potassium chromium trifluoride in C2/m, monoclinic was studied in r²SCAN+U, where its max. atomic moment equals 3.11 Bohr magnetons, its J<sub>s</sub> equals 0.00 T and its lowest energy among non-FM spin configurations, referenced to FM equals -2 meV per magnetic atom. When it is measured, the ordered moment is 3.34 μB (monoclinic perovskite (I112/m), for Cr, 10 K, neutron powder diffraction). GdFeSb<sub>3</sub> in Pbcm, orthorhombic was studied in r2SCAN, where its max. atomic moment equals 7.13 Bohr magnetons, its J<sub>s</sub> equals 0.00 T, its magnitude of the spin polarization at the Fermi level equals 0.00 % and its lowest energy among non-FM spin configurations, referenced to FM equals -43 meV per magnetic atom. Within r2SCAN, Cr<sub>3</sub>Te<sub>2</sub>S<sub>2</sub> in C2/m, monoclinic is found to have a max. atomic moment of 3.27 Bohr magnetons, a J<sub>s</sub> of 0.77 T, a magnitude of the spin polarization at the Fermi level of 100 % and a lowest energy among non-FM spin configurations, referenced to FM of 14 meV per magnetic atom. Ca<sub>2</sub>RuIrO<sub>6</sub> in P2<sub>1</sub>/c, monoclinic was studied in HSE06, where its max. atomic moment equals 1.51 Bohr magnetons and its J<sub>s</sub> equals 0.31 T.